Computed values

At the PBEsol level, ordered Cs$_{0.5}$K$_{0.5}$Fe$_{2}$As$_{2}$ (Cmmm) (-0.75% strain applied along the [100] axis) shows a net magnetic moment μ of 0.30 μB/atom.
According to PBE, GdN (Fm-3m) (+1% biaxial strain in the (110) plane, other dimensions held) has a net magnetic moment μ of 3.50 μB/atom. In the lab, unstrained GdN (Fm-3m) shows a saturation moment per atom of 3.3 μB (0 K).
At the PW91 level, Co2OS (P-4m2) (spins ferromagnetic) shows a net magnetic moment μ of 0.47 μB/atom.
According to PBE, ZrCo$_{2}$P$_{12}$ (C2/c) has a net magnetic moment μ of 0.00 μB/atom.
According to r²SCAN, TiReS$_{4}$ (P-6m2) (fixed TiReSe$_{4}$ cell) has a net magnetic moment μ of 0.06 μB/atom.
According to PBE+U, AgNiW2O8 (C2/c) has a net magnetic moment μ of 0.18 μB/atom.
According to vdW-DF-cx, Mn2FeNi3 (Pmmm) has a net magnetic moment μ of 1.04 μB/atom.
At the PBE level, NiFe (Pm-3m) shows a net magnetic moment μ of 1.76 μB/atom. Experiment gives Fe0.5Ni0.5 (alloy, Fm-3m) a saturation moment per atom of 1.69 μB (experimental value quoted from Swartzendruber et al.).
According to WC, CoMnVS4 (Imma) has a net magnetic moment μ of 0.93 μB/atom.
According to PBE, Fe$_{6}$GaSn (P4/mmm) (at 5 GPa) has a net magnetic moment μ of 1.67 μB/atom.
At the PBEsol level, cobalt monosilicide (Pmmn) shows a net magnetic moment μ of 0.19 μB/atom.
According to PBE, MnNiAlSn (F-43m) (fixed MnNiGaSn cell) has a net magnetic moment μ of 0.92 μB/atom.
At the r²SCAN level, Ba$_{2}$LaMn$_{3}$O$_{7}$ (Pmmm) shows a net magnetic moment μ of 1.00 μB/atom.
According to r²SCAN, TaCo$_{2}$ (Fd-3m) (fixed TaV$_{2}$ cell) has a net magnetic moment μ of 1.30 μB/atom.
According to PBEsol, Fe$_{5}$Pt$_{2}$Ni$_{4}$Ag (Pmm2) (under +2.25% shear between [010] and [001]) has a net magnetic moment μ of 1.38 μB/atom.
According to PBEsol, CoAl (R-3m) (+2% biaxial strain in the (0001) plane) has a net magnetic moment μ of 0.31 μB/atom.
According to PBEsol, bismuth ferrite (Pm-3m) has a net magnetic moment μ of 0.55 μB/atom. In the lab, BiFeO3 (perovskite) shows a saturation moment per atom of 0.01 μB (in a saturating field, 5 K, weak ferromagnetism of canted antiferromagnet, epitaxial film, SQUID magnetometry).
At the PBEsol level, gamma-HMnO2 (P21/c) (at 8 GPa) shows a net magnetic moment μ of 0.00 μB/atom.
According to r²SCAN, iron palladium (R-3m) (in the ferromagnetic phase) has a net magnetic moment μ of 1.64 μB/atom. As measured, Fe0.5Pd0.5 (alloy, Fm-3m) has a saturation moment per atom of 1.604 μB.
At the r²SCAN level, Na$_{6}$TiCr$_{2}$F$_{18}$ (P321) shows a net magnetic moment μ of 0.15 μB/atom.
According to PBE, CuMnO2 (C2/m) (remark: doubtful: the smearing may have much effect on the result) has a net magnetic moment μ of 1.00 μB/atom.
According to LDA, Ruddlesden–Popper Ca$_{3}$Mn$_{2}$O$_{7}$ (Cmc2$_{1}$) (-1.5% strain applied along the [001] axis) has a net magnetic moment μ of 0.50 μB/atom.
At the PBE+U level, InNiHfF$_{7}$ (Cmcm) shows a net magnetic moment μ of 0.20 μB/atom.
At the PBEsol level, GdCo2 (F-43m) shows a net magnetic moment μ of 0.00 μB/atom. Measurements on GdCo2 (C15 cubic Laves, Fd-3m) find a saturation moment per atom of 1.63 μB.